Simulation summary

- trigonal InGaAlN3 [P3m1], ε_biax = -0.75% in the (0001) plane: HSE06@PBE calculated band gap 1.83 eV
- tetragonal CdSnTe2 [P4mm]: rev-vdW-DF2 E_form -0.05 eV per atom
- beta-elemental mercury: optB88-vdW (remark: doubtful: it relaxed to a cell whose proportions differ from the given one's by over 8%) incompressibility 14 GPa [observed: Hg (solid, R-3m): bulk modulus = 38.2 GPa (isothermal)]
- orthorhombic ZnInAlO4 [Imma]: MACE-MPA-0 (machine-learned potential) frequency of the lowest Γ-point optical mode (negative values denote imaginary frequencies) 98.43 cm⁻¹
- tetragonal TlPbClI2 [P4/mmm], under 1.5 GPa: RPBE atomic volume 44.8 Å³ per atom
- orthorhombic Li2AgAlN2 [Pmn21], under 12 GPa: GGA-PBE calculated band gap 0.24 eV
- phosphorus (P), nanosheet: PBE+D3 E_vac − E_VBM 5.21 eV
- WS2 [P63/mmc], -1.2% biaxial strain in the (0001) plane: PBE+D3(BJ) static dielectric constant κ 11.6
- double perovskite LiSr2ReO6 [Fm-3m]: WC calculated minimum direct band gap 1.893 eV
- tetragonal In3PAs2 [I-4m2]: PET-OMAD-S (machine-learned potential) (remark: without LO-TO splitting) maximum zone-center phonon frequency (no LO-TO splitting) 299 cm⁻¹
- orthorhombic TiTaSiGe [Pmm2], under uniaxial strain of +1% in the [010] direction: r²SCAN lattice parameter a 3.500 Å, b-axis length 7.704 Å, lattice parameter c 4.714 Å, density 8.608 g/cm3, average nearest-neighbor distance 2.599 Å, distance from silicon to the closest atom in its first coordination shell 2.567 Å
- rhombohedral bismuth [R-3m]: GGA-PBEsol lattice parameter a 4.523 Å, lattice parameter c 11.63 Å, density 10.11 g/cm3, average nearest-neighbor distance 3.079 Å, distance from bismuth to the closest atom in its first coordination shell 3.079 Å, longest Bi bond length in the first coordination shell 3.444 Å [observed: a = 4.55, c = 11.86 Å (trigonal), density = 9.78 g/cm³ (printed as specific gravity)]
- Ta3S2 [Aem2]: GGA-PBE lattice parameter a 7.525 Å, b-axis length 17.39 Å, lattice parameter c 5.648 Å, density 10.91 g/cm3, average nearest-neighbor distance 2.489 Å [observed: a = 7.478, b = 17.222, c = 5.605 Å (diffraction, on the paper's own axes)]
- AgHF2 [R-3m]: SevenNet-l3i5 (machine-learned potential) polycrystalline shear modulus in the Voigt-Reuss-Hill approximation 4.65 GPa, Hill-averaged Young's modulus 13.45 GPa, C11 46.10 GPa, C12 36.92 GPa, C13 40.13 GPa, C33 58.40 GPa
- trigonal HfGe2SiO8 [P3], ε_biax = -1.2% in the (0001) plane: GGA-PBE atomic volume 19.5 Å³ per atom
- orthorhombic FeNiB2 [Pmc21]: GGA-PBEsol (remark: doubtful) density of electronic states g(E) within roughly 0.2 eV on either side of the Fermi level 0.226 states/eV per atom